Fe3Co6GeSi2 in P-3m1, no. 164
functional: PBEsol
atomic volume: 10.9 Å^3/atom

Ga-I, under 2 GPa
functional: PET-OMat-S (machine-learned potential)
atomic volume: 19.5 Å^3/atom
experiment: Ga (Cmce) at ambient pressure: volume = 19.47 Å³/atom (diffraction)

MnSi2 in I4/mmm
functional: LDA
atomic volume: 11.3 Å^3/atom

CePd2Ga2 in P4/nmm
functional: PET-OMat-S (machine-learned potential)
atomic volume: 19.4 Å^3/atom